face-centered tetragonal In; PET-OMat-S (machine-learned potential); volume 27.4 Å³ per atom; vs experiment: volume = 26.02 Å³/atom (diffraction)
intermetallic RhIrAl in Fmmm, orthorhombic; SevenNet-0 (machine-learned potential); volume 15.2 Å³ per atom